We ran DFT-LDA on AlAs₃GaIn₂Sb (Pm) and found that its longitudinal speed of sound in a polycrystal is 4.390 km/s, its transverse speed of sound in a polycrystal is 2.407 km/s and its elastic Debye temperature is 268.8 K. When BiGa₄Sb₃ (I4mm) is calculated with GGA-PBE, the longitudinal speed of sound in a polycrystal is 2.413 km/s, the transverse speed of sound in a polycrystal is 1.174 km/s and the elastic Debye temperature is 131.6 K. We ran DFT-LDA on Pt (Fm-3m) and found that its longitudinal speed of sound in a polycrystal is 4.276 km/s, its transverse speed of sound in a polycrystal is 1.758 km/s and its elastic Debye temperature is 241.7 K. In experiments on Pt (Fm-3m), the longitudinal speed of sound is 3.96 km/s (polycrystal, 293 K), the transverse speed of sound is 1730 m/s, or 1.73 km/s (293 K) and the Debye temperature is 230 K (approximate value). When MgZn4S4O (Imm2) is calculated with GGA-PBEsol, the longitudinal speed of sound in a polycrystal is 5.603 km/s, the transverse speed of sound in a polycrystal is 2.855 km/s and the elastic Debye temperature is 365.0 K. When Ga4Sb3As (P-43m) is calculated with DFT-LDA, the longitudinal speed of sound in a polycrystal is 4.305 km/s, the transverse speed of sound in a polycrystal is 2.466 km/s and the elastic Debye temperature is 274.1 K. We ran MACE-MPA-0 (machine-learned potential) on Ga₃InPSb₃ (Pm) and found that its longitudinal speed of sound in a polycrystal is 3.960 km/s, its transverse speed of sound in a polycrystal is 2.157 km/s and its elastic Debye temperature is 233.1 K. We ran GGA-PBEsol on Cu₃S₃SeTa (R3m) and found that its longitudinal speed of sound in a polycrystal is 3.820 km/s, its transverse speed of sound in a polycrystal is 2.228 km/s and its elastic Debye temperature is 268.9 K. We ran GGA-PBEsol on zinc-blende GeSi (F4̄3m) and found that its longitudinal speed of sound in a polycrystal is 6.343 km/s, its transverse speed of sound in a polycrystal is 3.829 km/s and its elastic Debye temperature is 455.0 K. When rock-salt CaTe (Fm-3m) is calculated with PET-MAD-S 1.6 (machine-learned potential), the longitudinal speed of sound in a polycrystal is 4.208 km/s, the transverse speed of sound in a polycrystal is 2.490 km/s and the elastic Debye temperature is 257.1 K. We ran GGA-PBEsol on Cl₈K₂MnNa₄ (I4/mmm) and found that its longitudinal speed of sound in a polycrystal is 3.983 km/s, its transverse speed of sound in a polycrystal is 2.200 km/s and its elastic Debye temperature is 245.5 K. We ran CHGNet 0.3.0 (machine-learned potential) on zinc-blende aluminum monophosphide and found that its longitudinal speed of sound in a polycrystal is 6.708 km/s, its transverse speed of sound in a polycrystal is 1.785 km/s and its elastic Debye temperature is 220.1 K. Experiment gives it a Debye temperature of 687 K (300 K). When Ga₃InSb₄ (P4̄3m) is calculated with WC, the longitudinal speed of sound in a polycrystal is 3.901 km/s, the transverse speed of sound in a polycrystal is 2.164 km/s and the elastic Debye temperature is 229.3 K. We ran MACE-MPA-0 (machine-learned potential) on In3GaSb4 (P-43m) and found that its longitudinal speed of sound in a polycrystal is 3.548 km/s, its transverse speed of sound in a polycrystal is 1.873 km/s and its elastic Debye temperature is 191.7 K. We ran GGA-PBEsol on CGe₂Si₅ (P4̄2m) and found that its longitudinal speed of sound in a polycrystal is 7.399 km/s, its transverse speed of sound in a polycrystal is 4.343 km/s and its elastic Debye temperature is 550.4 K. When Cu4BrCl3 (P-43m) is calculated with DFT-LDA, the longitudinal speed of sound in a polycrystal is 4.101 km/s, the transverse speed of sound in a polycrystal is 1.409 km/s and the elastic Debye temperature is 179.4 K. We ran DFT-LDA on rock-salt silver monobromide and found that its longitudinal speed of sound in a polycrystal is 3.279 km/s, its transverse speed of sound in a polycrystal is 1.305 km/s and its elastic Debye temperature is 156.6 K. Experiment gives it a longitudinal speed of sound of 3.06 km/s (low temperature, LA phonon velocity near zone centre) and a Debye temperature of 144 K (298 K, calorimetric, room temperature fit). When Al₂As₃In₆Sb₅ (C2) is calculated with MACE-MPA-0 (machine-learned potential), the longitudinal speed of sound in a polycrystal is 3.730 km/s, the transverse speed of sound in a polycrystal is 1.944 km/s and the elastic Debye temperature is 204.2 K. We ran GGA-PBEsol on MgCdZnS3 (C2221) and found that its longitudinal speed of sound in a polycrystal is 5.013 km/s, its transverse speed of sound in a polycrystal is 2.397 km/s and its elastic Debye temperature is 286.1 K. We ran r²SCAN on rock-salt indium mononitride and found that its longitudinal speed of sound in a polycrystal is 6.245 km/s, its transverse speed of sound in a polycrystal is 3.571 km/s and its elastic Debye temperature is 507.5 K. When InN (P63mc) is measured, the Debye temperature is 660 K (298 K). We ran GGA-PBEsol on Ge₃N₈Si₃ (C2) and found that its longitudinal speed of sound in a polycrystal is 9.094 km/s, its transverse speed of sound in a polycrystal is 5.073 km/s and its elastic Debye temperature is 769.7 K. When PdPt3 (Pm-3m) is calculated with GGA-PBEsol, the longitudinal speed of sound in a polycrystal is 4.349 km/s, the transverse speed of sound in a polycrystal is 1.930 km/s and the elastic Debye temperature is 263.7 K. We ran GGA-PBEsol on In3GaSbP3 (Amm2) and found that its longitudinal speed of sound in a polycrystal is 4.572 km/s, its transverse speed of sound in a polycrystal is 2.511 km/s and its elastic Debye temperature is 281.0 K. We ran GGA-PBE on Cd6Te3SSe2 (Cm) and found that its longitudinal speed of sound in a polycrystal is 3.304 km/s, its transverse speed of sound in a polycrystal is 1.613 km/s and its elastic Debye temperature is 169.6 K. We ran SevenNet-0 (machine-learned potential) on Al₅Ga₃P₇Sb (Cm) and found that its longitudinal speed of sound in a polycrystal is 6.010 km/s, its transverse speed of sound in a polycrystal is 3.090 km/s and its elastic Debye temperature is 369.2 K. We ran GGA-PBEsol on Ba₂O₆SSe (Pm) and found that its longitudinal speed of sound in a polycrystal is 4.280 km/s, its transverse speed of sound in a polycrystal is 2.378 km/s and its elastic Debye temperature is 310.0 K. When SnSi2Ge3 (Cmc21) is calculated with r²SCAN, the longitudinal speed of sound in a polycrystal is 5.582 km/s, the transverse speed of sound in a polycrystal is 3.388 km/s and the elastic Debye temperature is 389.5 K. We ran DFT-LDA on As₃Li₄PZn₄ (P4̄3m) and found that its longitudinal speed of sound in a polycrystal is 5.496 km/s, its transverse speed of sound in a polycrystal is 3.276 km/s and its elastic Debye temperature is 428.8 K. When B1 magnesium monoxide is calculated with r²SCAN, the longitudinal speed of sound in a polycrystal is 9.813 km/s, the transverse speed of sound in a polycrystal is 6.125 km/s and the elastic Debye temperature is 955.7 K. Measurements on MgO (Fm-3m) find a longitudinal speed of sound of 9.7 km/s (periclase, 298 K, VRH aggregate from single-crystal moduli), a transverse speed of sound of 6.05 km/s (Voigt-Reuss-Hill average of measured elastic constants) and a Debye temperature of 950 K (cubic, single crystal). When HfLa₂O₇Zr (Imma) is calculated with r²SCAN, the longitudinal speed of sound in a polycrystal is 6.508 km/s, the transverse speed of sound in a polycrystal is 3.632 km/s and the elastic Debye temperature is 496.1 K. When CdPbPt (F4̄3m) is calculated with MACE-MPA-0 (machine-learned potential), the longitudinal speed of sound in a polycrystal is 2.505 km/s, the transverse speed of sound in a polycrystal is 1.080 km/s and the elastic Debye temperature is 125.4 K. We ran r2SCAN+D3(BJ) on hawleyite (cadmium monosulfide) and found that its longitudinal speed of sound in a polycrystal is 4.239 km/s, its transverse speed of sound in a polycrystal is 1.869 km/s and its elastic Debye temperature is 215.0 K. As measured, CdS (P63mc) has a transverse speed of sound of 1.8 km/s (300 K) and a Debye temperature of 219 K. As measured, CdS (wurtzite, P63mc) has a longitudinal speed of sound of 4.24 km/s. We ran GGA-PBE on Cs₃KSe₆ (Cm) and found that its longitudinal speed of sound in a polycrystal is 2.086 km/s, its transverse speed of sound in a polycrystal is 1.195 km/s and its elastic Debye temperature is 116.7 K.